Computed values

LDA run on tungsten(IV) selenide, ultrathin sheet, bilayer, one layer rotated by 180°, Se directly above W finished: electron affinity = 3.94 eV
PBEsol run on wolfram finished: volume = 15.7 Å³ per atom [measured: volume = 15.85 Å³/atom (diffraction)]
r2SCAN run on ordered AgIn0.5Ga0.5Se2 in I-4, tetragonal, superlattice period 3 + 3 finished: calculated band gap = 0.61 eV [measured: AgIn0.5Ga0.5Se2 (alloy, I-42d): band gap = 1.4 eV (optical transmission edge)]
PBEsol+D3(BJ) run on ordered AlP0.5As0.5 in P-4m2, tetragonal finished: calculated band gap = 1.13 eV
MS2 run on platinum disulphide, ultrathin sheet finished: calculated band gap = 2.11 eV
PBE run on Bi1 Na2 S3 Sb1 Se1 in Imm2, orthorhombic, superlattice period 1 + 1 finished: energy of formation = -0.66 eV per atom
PBE run on ordered TaNbCTe0.5S0.5 in Pmn2_1, orthorhombic, superlattice period 2 + 2 finished: density = 10.15 g/cm³, mean distance to the nearest neighbour = 2.386 Å, lattice constant a = 3.132 Å, lattice constant b = 6.608 Å, lattice constant c = 11.56 Å, mean distance from Te to its 6 nearest neighbours = 2.699 Å
PBEsol run on C1 N1 Nb1 Ta1 in P-6m2, hexagonal, superlattice period 2 + 2 finished: volume = 11.0 Å³ per atom
PBEsol run on ordered Zn0.5Cd0.5Se0.5Te0.5 in Pmm2, orthorhombic, superlattice period 1 + 1 finished: density = 5.738 g/cm³, mean distance to the nearest neighbour = 2.559 Å, lattice constant a = 4.250 Å, lattice constant b = 4.300 Å, lattice constant c = 6.087 Å, mean distance from Cd to its 4 nearest neighbours = 2.703 Å
WC run on platinum(IV) selenide, ultrathin sheet, bilayer, parallel stacking, Se over Pt finished: electron affinity = 4.51 eV
LDA run on La1 O6 Sc2 Y1 in P-6m2, hexagonal, superlattice period 2 + 2 finished: calculated band gap = 3.05 eV
r2SCAN run on Mg1 S3 Si1, ultrathin sheet finished: calculated band gap = 0.00 eV
PBE run on Al2 Ca1 Pb1 Si1 in P3m1, trigonal finished: lattice constant a = 4.344 Å, lattice constant c = 7.484 Å, density = 4.470 g/cm³, mean distance to the nearest neighbour = 2.699 Å, mean distance from Ca to its 9 nearest neighbours = 3.277 Å
LDA run on Br1 Cl1 Ni1, ultrathin sheet, bilayer, parallel stacking, Cl over Ni (remark: doubtful) finished: electron affinity = 5.28 eV
SevenNet-0 (machine-learned potential) run on Al1 Cd1 Ga1 S4 in I-4, tetragonal, superlattice period 1 + 1 finished: bulk modulus = 35 GPa
PBE run on Co1 Ir2 Ni1 Ru4 in P4/mmm, tetragonal, superlattice period 1 + 1 finished: volume = 13.2 Å³ per atom
PBE run on FeNiSeTe in P3m1, 1 + 1 superlattice finished: density = 7.619 g/cm³, mean distance to the nearest neighbour = 2.576 Å, lattice constant a = 3.853 Å, lattice constant c = 5.443 Å, mean distance from Fe to its 8 nearest neighbours = 2.644 Å, mean distance from Ni to its 8 nearest neighbours = 2.630 Å
SCAN run on niobium(IV) selenide, ultrathin sheet, bilayer, one layer rotated by 180°, Se at the hollow site finished: work function = 5.69 eV
rev-vdW-DF2 run on ordered In0.5Ga0.5Se0.5Te0.5, ultrathin sheet, bilayer, parallel stacking, Se over Te (remark: doubtful: the differences between the cells may be largely numerical noise or rounding) finished: ionization potential = 4.73 eV
rev-vdW-DF2 run on molybdenum(IV) selenide, ultrathin sheet, bilayer, parallel stacking, Se over Se finished: binding energy of the two layers = 0.228 J/m²
SCAN run on PbSiCSn in Pmn21 finished: energy of formation = 0.26 eV per atom
RPBE+D3 run on Cd2ZnHgSe2Te2 in Pc, 2 + 2 superlattice (remark: doubtful: the gap is so narrow that the bands may be inverted) finished: hole mass (harmonic mean over directions) = 0.085 m_e
PBE run on zinc-blende GaP in F-43m finished: lattice constant a = 5.504 Å, density = 4.012 g/cm³, mean distance to the nearest neighbour = 2.383 Å, mean distance from Ga to its 4 nearest neighbours = 2.383 Å [measured: a = 5.448 Å (zincblende, X-ray powder diffraction), density = 4.13 g/cm³ (theoretical density)]
LDA run on vanadium(IV) oxide(R) finished: net moment = 0.32 μB per atom